Computed values

[HSE] Ti2TaNbC4 (P4mm, tetragonal): E_form = -0.91 eV atom⁻¹
[r²SCAN] In2PtAg (P4/mmm, tetragonal): ρ = 11.86 g cm⁻³, mean nearest-neighbor separation = 2.909 Å, a-axis lattice constant = 4.488 Å, length of lattice vector c = 3.704 Å, average distance from the In site to its 14 nearest neighbors = 3.098 Å
[HSE] Al3PAs2 (I-4m2, tetragonal): lowest zone-center optical phonon frequency (negative if imaginary) = 99.20 cm⁻¹
[r²SCAN] GaAlIn2Sb4 (Cm, monoclinic): hole effective mass (harmonic mean over directions) = 0.072 m0
[GGA-PBEsol] LiPd2H (Fd-3m): polycrystalline P-wave velocity = 4.040 km s⁻¹, polycrystalline transverse sound velocity = 1.428 km s⁻¹, θD^el = 196.5 K
[HSE] In4NP2As (R3m, rhombohedral): calculated bandgap = 0.00 eV
[r²SCAN] B2 RuAl (Pm-3m), +1% biaxial strain in the (110) plane, other dimensions held: DOS near EF (about ±0.2 eV) = 0.783 states/eV per atom, average Fermi velocity = 5.671 10⁵ m/s, directionally averaged bare plasma frequency = 7.865 eV, direction-averaged ρλ = 5.662 10⁻¹⁶ Ω m², E_strain = 4.291 meV per atom, average in-plane normal stress (+ tensile, − compressive) = 4.982 GPa
[TM] hexagonal BaBr2 (P-62m, hexagonal), +1.5% uniaxial strain along [1-100]: E_strain = 0.788 meV per atom, uniaxial tensile stress (negative in compression) = 0.527 GPa
[PET-MAD-S 1.6 (machine-learned potential)] GaB4As5 (Cm, monoclinic): lowest zone-center optical phonon frequency (negative if imaginary) = 98.12 cm⁻¹
[SevenNet-0 (machine-learned potential)] AgZn2AlO4 (I-42m): V/N = 12.7 A^3/atom
[r²SCAN] NiPtH6 (R-3, rhombohedral): DOS near EF (about ±0.2 eV) = 0.151 states/eV per atom
[GGA-PBEsol] LaPtP (P63/mmc, hexagonal): basal-plane ρλ = 25.44 10⁻¹⁶ Ω m², ρ0 × λ (∥ c) = 58.86 10⁻¹⁶ Ω m², polycrystalline Poisson's ratio ν (Hill average) = 0.321, polycrystalline P-wave velocity = 4.458 km s⁻¹, polycrystalline transverse sound velocity = 2.290 km s⁻¹, θD^el = 278.7 K
[WC] BaSrSeTe (R3m): K0 = 39 GPa
[r²SCAN] CdHg3ZnS5 (R3m) (remark: without LO-TO splitting): top zone-centre optical mode = 322 cm⁻¹
[HSE] LuScAs2O8 (I-4m2, tetragonal), +4.5% shear strain between [001] and [100]: calculated lowest direct band-gap energy E_dir = 5.921 eV
[optB86b-vdW] Cd5HgTe6 (P31m, trigonal) (remark: doubtful: it includes the strain energy of another functional's geometry): E_form = -0.31 eV atom⁻¹
[r²SCAN] CsBrF6 (R-3m, rhombohedral): V/N = 18.4 A^3/atom; vs observed: CsBrF6 (R-3): volume = 17.48 Å³/atom (diffraction)
[LDA] CaZn2AlSi (I-4m2, tetragonal): DOS near EF (about ±0.2 eV) = 0.184 states/eV per atom
[r²SCAN] CaF2 (Pnma): a-axis lattice constant = 5.927 Å, lattice parameter b = 3.563 Å, length of lattice vector c = 6.972 Å, ρ = 3.522 g cm⁻³, mean nearest-neighbor separation = 2.310 Å, average bond length from F to its 3 closest atoms = 2.347 Å; vs observed: a = 6.018, b = 3.614, c = 7.023 Å (single crystal, single-crystal X-ray diffraction, on the paper's own axes); CaF2 (cubic, Fm-3m): density = 3.18 g/cm³ (293 K)
[EV93] MgBi2O6 (P-31m): CBM effective mass = 0.22 m0
[MACE-MPA-0 (machine-learned potential)] HfNbO4 (I-4m2) (remark: without LO-TO splitting): top zone-centre optical mode = 451 cm⁻¹
[BEEF-vdW] SrAl2PtPb (I4mm): DOS near EF (about ±0.2 eV) = 0.336 states/eV per atom
[optB88-vdW] 3R-NbS2: lowest zone-center optical phonon frequency (negative if imaginary) = 208.4 cm⁻¹
[r²SCAN+D3(BJ)] MgGeP2O8 (C2/m), -2% uniaxial strain along [001]: static dielectric constant κ = 7.9